Calculations on a freestanding sheet of GeS in R3m (1 layer thick) with PBE0@PBE yield a theoretical band gap of 3.97 eV. Measurements on GeS (Pnma) find a band gap of 1.6 eV (nanostructure, 60 layers, absorption edge).
With PBE, we obtain for a (11-20) slab of Ge5Si in P3m1 (H-terminated 8.1 Å slab) an electron affinity of 3.49 eV.